When trigonal zirconium niobium aluminum carbide (ZrNb₃Al₂C₂) (No. 156) (under 3 GPa) is calculated with DFT (PBEsol), the density of states within about 0.2 eV of the Fermi energy is 0.384 states/eV per atom.
We ran HSE06@PBE on a sheet of HfPt₂SSe₅ (uniaxially strained by +2% along a shortest lattice vector, transverse dimensions unchanged) and found that its theoretical bandgap energy is 1.4 eV.
We ran MACE-MPA-0 (machine-learned potential) on tetragonal tantalum niobium silicide (Ta₅Nb₅Si₆) (No. 82) ((001)-plane biaxial strain: +1.6%) and found that its average volume per atom is 16 Å³/atom.
We ran PET-OMat-S (machine-learned potential) on C11b Cr₂Al (No. 139) and found that its formation energy is -0.1 eV/atom. In the lab, Cr2Al (I4/mmm) shows a formation enthalpy of -32.7 kJ/mol, or -0.113 eV/atom (C11).
When orthorhombic RbYOSe (No. 25) is calculated with DFT-LDA, the theoretical minimum direct band gap is 0.445 eV.
When rhombohedral Ge₂Bi₂Te₅ (No. 160) is calculated with rev-vdW-DF2, the unit-cell parameter a is 4.288 angstrom, the c is 53.99 angstrom, the density is 6.961 g/cm3 and the mean nearest-neighbor separation is 2.990 angstrom. Experimentally, Ge2Bi2Te5 (trigonal, P-3m1) has a density of 7.244 g/cm³ (calculated from lattice parameters).
When triclinic cobalt zinc oxide (CoZnO₂) (No. 1) (lattice parameters set to MnZnO₂ values) is calculated with DFT (PBE), the mean nearest-neighbor separation is 2.002 angstrom and the average distance from the Co site to its 4 nearest neighbors is 2.010 angstrom.
When trigonal lanthanum lutetium oxide (LaLuO₃) (No. 156) is calculated with HSE06@PBE, the theoretical minimum direct band gap is 6.504 eV. In the lab, LaLuO3 (perovskite, Pnma) shows an optical gap of 5.6 eV.
We ran DFT (PBEsol) on cubic Fe (No. 225) (remark: doubtful) and found that its density of states within about 0.2 eV of the Fermi energy is 1.630 states/eV per atom, its average v_F is 3.721 10⁵ m/s, its Voigt–Reuss–Hill shear modulus is 188.6 GPa, its aggregate Young's modulus Y (VRH) is 472.1 GPa, its C11 is 470.2 GPa and its C12 is 240.7 GPa. When Fe (Im-3m) is measured, the shear modulus is 78 GPa (polycrystal, 300 K) and the Young's modulus is 205 GPa (polycrystal, mean of compiled measurements).
We ran r2SCAN meta-GGA on tetragonal Ge₅As₃ (No. 123) (P4/mmm-type order, 58% pairs of dissimilar atoms) and found that its theoretical bandgap energy is 0.0 eV.
When HgP4 (P41212) is calculated with DFT (PBEsol), the formation energy is 0.0 eV/atom.
We ran AM05 on tetragonal lanthanum iron oxide (La₂FeO₄) (No. 139) and found that its total magnetic moment per atom is 0.4 μB/atom.